First-principles data

delafossite CuGaO2 (space group R-3m), Mo substituting for Cu, 25% Mo by HSE06 -> calculated widest gap near the Fermi level 0.471 eV, calculated gap between filled and empty levels 0.471 eV, net spin moment of the cell 5 μB, largest spin moment on one atom 3.500 μB; vs observed: undoped CuGaO2 (R-3m): band gap 2.55 eV (powder, optical absorption)
beta-diarsenic tritelluride (space group #166) by HSE06+D3(BJ) -> calculated widest gap near the Fermi level 0.486 eV, calculated gap between filled and empty levels 0.486 eV; vs observed: As2Te3 (amorphous): optical gap 0.82 eV (298 K, Tauc extrapolation, quadratic law, optical absorption)
WYN3 (space group #63) by PBEsol -> calculated widest gap near the Fermi level 1.082 eV, calculated gap between filled and empty levels 1.082 eV
chalcopyrite AgAlS2 (space group I-42d), Hg substituting for Al, 1 in 8 by r2SCAN -> calculated widest gap near the Fermi level 2.098 eV, calculated gap between filled and empty levels 0.000 eV; vs observed: undoped AgAlS2 (I-42d): band gap 3.13 eV (single crystal, room-temperature gap)
β-PbO (space group Pbcm), Ir substituting for Pb, 1 in 16 by HSE06 -> calculated widest gap near the Fermi level 1.671 eV, calculated gap between filled and empty levels 1.671 eV, net spin moment of the cell 1 μB, largest spin moment on one atom 0.579 μB; vs observed: undoped PbO (massicot, Pbcm): band gap 2.8 eV
ZrMnNa2Se4 (space group #10) by HISS (remark: not the ground state) -> calculated widest gap near the Fermi level 1.003 eV, calculated gap between filled and empty levels 1.003 eV, largest spin moment on one atom 4.658 μB
germanium(IV) selenide (space group #122) by HSE06 -> calculated widest gap near the Fermi level 2.576 eV, calculated gap between filled and empty levels 2.576 eV; vs observed: GeSe2 (amorphous, glass): optical gap 2.24 eV (approximate)
Cd4Sn5GeO16 (space group P-1) by HSE06 -> calculated widest gap near the Fermi level 2.641 eV, calculated gap between filled and empty levels 2.641 eV
Al7P5As2 (space group #160), neutral Al self-interstitial (Al_i), 56-site supercell by DD-r2SCANH -> calculated widest gap near the Fermi level 0.599 eV, calculated gap between filled and empty levels 0.000 eV
Mg3CdO4 (space group Cmmm), Ga substituting for Cd, 1 in 4 by r2SCAN -> calculated widest gap near the Fermi level 2.880 eV, calculated gap between filled and empty levels 0.000 eV
calcium monoaluminate (space group #11) by B3PW91 -> calculated widest gap near the Fermi level 7.245 eV, calculated gap between filled and empty levels 7.245 eV
ZnMg5O6 (space group #155), neutral Mg-on-Zn antisite defect (Mg_Zn), 48-site supercell by HSE06 -> calculated widest gap near the Fermi level 4.604 eV, calculated gap between filled and empty levels 4.604 eV
AgS2 (space group #13), neutral O interstitial defect (O_i), 24-site supercell by r2SCAN+D3(BJ)-ATM -> calculated widest gap near the Fermi level 0.974 eV, calculated gap between filled and empty levels 0.000 eV
Ca3Mg2Cu2As4 (space group P-3m1) by WC -> calculated widest gap near the Fermi level 0.419 eV, calculated gap between filled and empty levels 0.419 eV
InSr2KBr6 (space group #146) by HSE06 -> calculated widest gap near the Fermi level 4.297 eV, calculated gap between filled and empty levels 4.297 eV
copper(I) tetracyanoborate (space group #215) by HSE06 -> calculated widest gap near the Fermi level 4.822 eV, calculated gap between filled and empty levels 4.822 eV
dolomite-type CoCaC2O6, P substitutional on O (P_O), 1 in every 24 substituted by r2SCAN+rVV10 -> calculated widest gap near the Fermi level 1.127 eV, calculated gap between filled and empty levels 1.127 eV
CaTl2Br4 (space group P-1), neutral Tl vacancy, 35-atom cell by PBEsol -> calculated widest gap near the Fermi level 3.219 eV, calculated gap between filled and empty levels 0.000 eV
Cd2MgSSe2 (space group #36), Bi substitutional on Se (Bi_Se), 1 in every 12 substituted by GW (G₀W₀@r2SCAN) (remark: doubtful) -> calculated widest gap near the Fermi level 0.751 eV, calculated gap between filled and empty levels 0.751 eV
Cu2SiTe3 (space group #43), Ge substitutional on Si (Ge_Si), 1 in every 4 substituted by HSE06 -> calculated widest gap near the Fermi level 0.493 eV, calculated gap between filled and empty levels 0.493 eV
AgCa2NaBr6 (space group #146), Lu substitutional on Ca (Lu_Ca) (site 1 of 2), 1 in every 6 substituted by vdW-DF-C09 (remark: doubtful: the moment doesn't fit the electron count, so bands are partly filled on this k-mesh) -> calculated widest gap near the Fermi level 2.722 eV, calculated gap between filled and empty levels 0.000 eV
TaSe2H (space group #160) by HLE17 -> calculated widest gap near the Fermi level 1.948 eV, calculated gap between filled and empty levels 1.948 eV
GaHg2CuSe4 (space group #121), neutral Se-site vacancy (V_Se), 32-site supercell by r2SCAN -> calculated widest gap near the Fermi level 0.493 eV, calculated gap between filled and empty levels 0.493 eV
B4P2AsSb (space group #115) by optB88-vdW -> calculated widest gap near the Fermi level 0.864 eV, calculated gap between filled and empty levels 0.864 eV
La2OSeF2 (space group #166) by r2SCAN+rVV10 -> calculated widest gap near the Fermi level 3.016 eV, calculated gap between filled and empty levels 3.016 eV
wolframite-type gallium orthotantalate, Lu substitutional on Ta (Lu_Ta), 1 in every 8 substituted by r2SCAN50 (remark: doubtful) -> calculated widest gap near the Fermi level 6.139 eV; vs observed: undoped GaTaO4 (P2/c): band gap 4.61 eV (powder, diffuse reflectance)
CsB3H8 (space group Cmcm), neutral B vacancy (3-fold site), 72-atom cell by HSE06 -> calculated widest gap near the Fermi level 4.807 eV, calculated gap between filled and empty levels 1.403 eV, net spin moment of the cell 1 μB, largest spin moment on one atom 0.076 μB
SnGeO4 (space group Cmmm), Ga substituting for Ge, 1 in 8 by HSE06 -> calculated widest gap near the Fermi level 2.925 eV, calculated gap between filled and empty levels 0.000 eV
powellite (calcium molybdenum oxide) by DD-PBE0 -> calculated widest gap near the Fermi level 6.064 eV, calculated gap between filled and empty levels 6.064 eV; vs observed: band gap 3.87 eV (powder, optical band gap)
RhMgRbCl6 (space group #149) by HSE06 -> calculated widest gap near the Fermi level 3.650 eV, calculated gap between filled and empty levels 3.650 eV
ZnCd5SeTe5 (space group #8), Sb substitutional on Te (Sb_Te) (site 1 of 5), 1 in every 15 substituted by HSE06 -> calculated widest gap near the Fermi level 1.065 eV, calculated gap between filled and empty levels 0.000 eV
Zn5MgS2Se4 (space group #8), neutral Mg-on-Zn antisite defect (Mg_Zn) (site 5 of 5), 24-site supercell by PBE0 -> calculated widest gap near the Fermi level 3.430 eV, calculated gap between filled and empty levels 3.430 eV